First-principles data

Within r2SCAN+SOC, BaRaSr4S6 (space group C2/m) (remark: doubtful: it includes the strain energy of another functional's geometry) is found to have an enthalpy of formation of -2.43 eV per atom.
D022 tantalum trialuminide (+1% (001) biaxial strain) was studied in EAM (force field), where its E_strain equals 1.068 meV atom⁻¹ and its average in-plane stress (tensile positive) equals 0.954 GPa.
Within PET-OMAD-S (machine-learned potential), Nb3V2Zn (space group Cmmm) is found to have a shear modulus (VRH average) of 37.03 GPa, an E_VRH of 102.9 GPa, a max. Γ phonon freq. (computed cell) of 254.3 1/cm, an energy relative to the composition-weighted average of V5Zn and Nb5Zn in their Cmmm forms of 21.23 meV atom⁻¹, a Voigt-Reuss-Hill Poisson ratio ν_VRH of 0.389 and a longitudinal acoustic velocity (polycrystalline average) of 5.043 km/s.
ordered Hf0.5Zr0.5Zn (space group Fm-3m) was studied in r2SCAN meta-GGA, where its bulk resistivity at room temperature equals 24.6 μΩ·cm.
Within rVV10, orthorhombic copper metagermanate (+1% (001) biaxial strain) (remark: not the ground state) is found to have a net magnetization of 0.20 μB/atom.
TaW4 (space group R-3m) (+2% biaxial strain in the (11-20) plane) was studied in EAM (force field) (remark: without LO-TO splitting), where its top zone-centre optical mode equals 192 1/cm.
Within PET-OMat-S (machine-learned potential), SbAl3P4 (space group P3m1) is found to have an elastic stiffness coefficient c11 of 109.1 GPa, an elastic stiffness coefficient c12 of 46.90 GPa, an elastic stiffness coefficient c13 of 33.75 GPa, an elastic stiffness coefficient c33 of 110.5 GPa and an elastic stiffness coefficient c44 of -81.17 GPa.
Hf2NiGa (space group P4/mmm) was studied in r2SCAN+rVV10, where its mean atomic volume equals 16.6 A^3/atom.
Within BEEF-vdW, Ga3AlPBi3 (space group Pmm2) is found to have a density of states within about 0.4 eV of the Fermi energy of 0.111 states/eV per atom.
Within rVV10, NbSe2Br2 (space group C2/m) is found to have a lowest ω_opt(Γ) (< 0 if imaginary) of 55.96 1/cm.
Experiment gives unstrained CdTe (sphalerite, F-43m) a thermal conductivity of 5.85 W/(m K) (300 K). Experiment gives unstrained CdTe (zincblende, F-43m) a thermal conductivity of 6 W/(m K). Within r2SCAN meta-GGA, zinc-blende cadmium(II) telluride (space group F-43m) (ε_[001] = +1%, uniaxial) is found to have a lowest ω_opt(Γ) (< 0 if imaginary) of 136.3 1/cm, a directionally averaged lattice thermal conductivity κL at 300 K of 6.929 W/(m K), a lattice thermal conductivity perpendicular to the c axis at 300 K of 6.883 W/(m K), a lattice thermal conductivity in the c direction at 300 K of 7.023 W/(m K) and an average κL at 300 K (isotopically pure) of 7.088 W/(m K).
MnAl (space group Pm-3m) (-0.8% biaxial strain in the (110) plane) was studied in HSE06 hybrid DFT (remark: doubtful), where its E_strain equals 1.626 meV atom⁻¹.
Fr2MnI2Cl4 (space group I4/mmm) was studied in HSEsol (remark: doubtful: the cells may differ in a second way, such as a distortion that only some of them made, so their differences needn't come from the stated change), where its mean atomic volume equals 33.4 A^3/atom.
Within r2SCAN+SOC, Mg2Zn2Se3Te (space group Cm) is found to have a mean atomic volume of 22.5 A^3/atom.
Nb2RuCo (space group P4/mmm) was studied in PET-OMat-S (machine-learned potential), where its bulk modulus B equals 199 GPa.
orthorhombic lanthanum orthotantalate (under biaxial strain of +3% in the (100) plane, other dimensions fixed) was studied in SG4, where its E_strain equals 16.66 meV atom⁻¹ and its average in-plane stress (tensile positive) equals 6.431 GPa.
TiMoAl (space group P6_3/mmc) (cell parameters taken from TiNbAl) was studied in HISS, where its calculated band gap equals 0.00 eV.
Cd2Sn2As2BiSb (space group C2) (ε_[100] = -1.2%, uniaxial) was studied in SevenNet-l3i5+D3(BJ) (machine-learned potential), where its E_strain equals 0.378 meV atom⁻¹ and its tension-positive uniaxial stress equals -0.317 GPa.
Pt4S3Se2Te3 (space group P3m1) was studied in SCAN (remark: doubtful), where its density of states within about 0.4 eV of the Fermi energy equals 0.431 states/eV per atom.
Within PBEsol+U, Ba2TiTaO6 (space group P4/mmm) (cell parameters taken from Ba2ZrTaO6) is found to have a density of states within about 0.2 eV of the Fermi energy of 0.252 states/eV per atom.
Measurements on Ga2O3 (corundum, R-3c) find a highest zone-centre phonon of 686.7 cm⁻¹ (film, Raman scattering). α-Ga2O3 (space group R-3c) was studied in DFT (PBEsol) (remark: without LO-TO splitting), where its top zone-centre optical mode equals 672 1/cm.
MgZnTe2 (space group P-4m2) (1 + 1 superlattice) was studied in DD-RSH-CAM, where its calculated band gap equals 2.94 eV.
Mg4PdCu (space group I422) was studied in BEEF-vdW (remark: doubtful), where its density of states within about 0.2 eV of the Fermi energy equals 0.447 states/eV per atom.
In the lab, unstrained BaSi2 (Pnma) shows a volume of 29.03 Å³/atom (diffraction). Within PET-OMat-S (machine-learned potential), orthorhombic barium silicide (ε_[001] = +1%, uniaxial) is found to have a mean atomic volume of 29.9 A^3/atom.